Simulation summary

Crystal & Symmetry & System & Method & Remark & Result & observed \\
\hline
solid Zr(C7H13N2)2(NEt2)2 (C7H13N2 has SMILES CN=C(C)C=C(C)[N-]C) & - & molecular crystal, space group P21/c, 4 formula units per primitive cell & rev-vdW-DF2 & this method missed its lab check on differences between like compounds; this functional's sublimation energies depend on the pseudopotentials & static-lattice sublimation energy 149.2 kJ mol⁻¹; molar enthalpy of sublimation at T = 298 K, taken as the electronic sublimation energy minus 2RT 144.3 kJ mol⁻¹; crystal dissociation energy into unrelaxed monomers 153.9 kJ mol⁻¹; ΔE_intra (crystal conformation → relaxed gas-phase conformation) -4.7 kJ mol⁻¹ & - \\
amorphous Al2O3 surface with an OH density of 7.2 nm⁻² & - & reaction [C6H5S]* + MoCl5 → Cl* + [C6H5S]MoCl4 at a full inhibitor layer of benzenethiol (bound by PhSH + OH* → C6H5S* + H2O; 2.7 per nm²), less one molecule per cell,, in-plane cell area 1.11 nm² & HSE06-D3(BJ)//r²SCAN+rVV10 & not checked against measurements; one patch of a glass that a learned potential made; the slab has a lower form & reaction energy from the separated reactants to the adsorbed products -1.73 eV; overall energy change of reaction from isolated reactants to isolated products -0.60 eV & - \\
CCCC on the Ru/Si-terminated CsCl-type RuSi(110) surface & - & - & RPBE//rev-vdW-DF2 & the same calculation in rev-vdW-DF2 missed its lab check; the surface itself rearranges & ΔE_form (ref. CH4(g) and H2(g)) 9.68 eV & - \\
bare Ru(0001) surface & - & reaction Ru(chd)(CO)3 → Ru(chd)(CO)2* + CO* (Ru(chd)(CO)3 = tricarbonyl(1,3-cyclohexadiene)ruthenium), lateral cell area 1.01 nm², under 10 Pa of gas & transition-state theory on optB88-vdW//r²SCAN+rVV10 & r2SCAN+rVV10 missed its lab check on sticking probabilities & activation energy of the reaction from the adsorbed state, from the local Arrhenius slope at 250 °C 0.06 eV; common logarithm of the forward reaction rate coefficient (per second, from the adsorbed state) at 250 °C 12.4; decadic logarithm of the reverse reaction rate constant, k in s⁻¹, at 250 °C 4.4; log10 of the reactive sticking coefficient at 250 °C 0.0 & - \\
In at the Cu(111)/TaN(0001) coincidence interface with Ta-terminated WC-type TaN & - & 1 solute per 0.66 nm², 4:3 surface unit cell match, twist angle 30°, TaN strain -0.6% and -0.6% & RPBE & the same calculation in r2SCAN missed its lab check; an idealized interface, with no sites tried inside the TaN; the conductor would break within itself first & Rice-Wang strengthening energy per solute atom (positive = strengthening, negative = embrittling), solute remaining on the Cu surface -0.85 eV & - \\
bare GaN(10-10) & - & reaction GaCl3(g) → GaCl2* + Cl* (dissociative adsorption; GaCl2 goes to the N atom and Cl to the Ga atom) at two bonded surface atoms (bare Ga and bare N), in-plane supercell area 1.32 nm² & HSE06-D3(BJ)//r²SCAN+rVV10 & not checked against measurements & adsorption energy before reaction, E(adsorbed) − E(separated) -3.47 eV & - \\
gas-phase dissociative electron attachment e⁻ + InCl2(SMe) → InCl2 + SMe⁻ & - & - & r²SCAN-D4//ωB97X-D3(BJ) & not checked against measurements & thermodynamic threshold (T = 0 K) 0.95 eV & - \\
Cu substituting for Al at the Σ3 (111)[1-10] symmetric tilt grain boundary in CsCl-type NiAl & - & 3.52 solute atoms per nm² & PBEsol + Landauer transport & the same calculation in r2SCAN missed its lab check on pure metals' clean boundaries; the solute hardly binds there; the solute's site lies off the boundary plane; may not be converged & change in specific resistance relative to the clean grain boundary 0.195 fΩ m²; areal resistance 0.874 fΩ m²; mean electron reflection probability 48.7 %; specific Landauer conductance (per unit area) 0.5570 ×10¹⁵ S/m² & - \\
electron-attachment-induced cleavage of vapor-phase SiH3Cl into neutral SiH2Cl and the atomic hydrogen anion & - & - & ωB97M-V//ωB97X-D3(BJ) & not checked against measurements & thermodynamic threshold (T = 0 K) 3.15 eV & - \\
NbAu2 intermetallic & P6/mmm, No. 191 & - & PBEsol & the lattice has imaginary phonons at 295 K in one or more functionals & unit cell dimension a 4.6213 Å; lattice constant c 2.7289 Å & a = 4.61, c = 2.72 Å (diffraction) \\
Cu(111) with adsorbed CHCOH & - & - & rev-vdW-DF2 & - & change in zero-point energy upon adsorption 0.07 eV; sum of net atomic Bader charges over the adsorbate -0.62 e; work function change upon adsorption at one adsorbate per 0.9 nm² -0.18 eV; upper end of the adsorbate's harmonic vibrational spectrum 3610 cm⁻¹ & - \\
germanium (100) surface, 2×1 dimer reconstruction, with one hydrogen atom on each dimer atom & - & reaction GeH4 → GeH3* + H*, in-plane cell area 1.28 nm² & HSE06-D3(BJ)//r²SCAN+rVV10 with a ωB97M-V cluster correction & r2SCAN+rVV10 missed its lab check on barriers & ETS − E(separated reactants) 1.78 eV & - \\
amorphous Ga-Zn oxide (Ga:Zn = 5:1) & - & O atom (bonded to 2 Ga and 1 Zn; 3.70 Å from the defect) at an O vacancy holding one H (charge -1; as H on metal; the missing O was bonded to 2 Ga and 2 Zn; nearest metals Ga at 1.4 Å, Ga at 1.7 Å, Ga at 2.1 Å, Ga at 3.0 Å and Ga at 3.6 Å) & r2SCAN & not checked against measurements; a learned potential made the glass; metals trap two of the electrons, and in HSE06 such forms are almost never as stable as charge +1; without the cell's charged background, about 0.2 eV higher per unit of positive charge; with the core hole its sign may differ & initial-state chemical shift of the O 1s binding energy from its mean in the defect-free film -0.38 eV; initial-state O 1s core-level binding energy shift relative to the same atom in the defect-free structure 0.09 eV & - \\
monoclinic HfO2 & P21/c & Si on Hf's site next to interstitial O, charge -2, on the O site with 3 Hf at 2.04 to 2.14 Å & r2SCAN & such values missed their lab check & initial-state O 1s BE shift vs. pristine bulk (one atom, 0.5 Å from defect center) -0.70 eV; initial-state O 1s BE shift vs. pristine bulk (one atom, 2.2 Å from defect center) 0.20 eV; initial-state O 1s core-level binding-energy shift relative to the perfect crystal, averaged over 2 atoms 2.3 Å from the defect center -0.32 eV; initial-state O 1s BE shift vs. pristine bulk (one atom, 2.5 Å from defect center) -1.14 eV; initial-state O 1s BE shift vs. pristine bulk (one atom, 2.8 Å from defect center) -0.43 eV; initial-state O 1s BE shift vs. pristine bulk (one atom, 3.2 Å from defect center) -0.64 eV & - \\
first intermediate in the aqueous cleavage of the Si-N bond of Si(NH2)3-NHSi(CH3)3 (a cluster model of SiCN) by F⁻ & - & 3 further explicit waters, etchant at 1 mol/L, associative path; at this point: adduct & ωB97M-V/SMD//B3LYP-D4 & - & Wiberg bond order (WBO) of the silicon–nitrogen bond to the leaving group 0.73; IAO partial charge of the central Si 1.73 e; IAO partial charge of the leaving nitrogen atom -1.16 e; WBI(Si–F, new bond) 0.42 & - \\
the gas-phase reaction GeH2(NH2Me) → GeH2 + MeNH2 & - & - & a collision-limit estimate on PBE0-D3(BJ) & not checked against measurements & log10 of an upper bound on the high-pressure rate constant in s⁻¹ at 200 °C 4.5; log10 of an upper bound on the high-pressure rate constant in s⁻¹ at 300 °C 6.7; log10 of an upper bound on the high-pressure rate constant in s⁻¹ at 400 °C 8.2 & - \\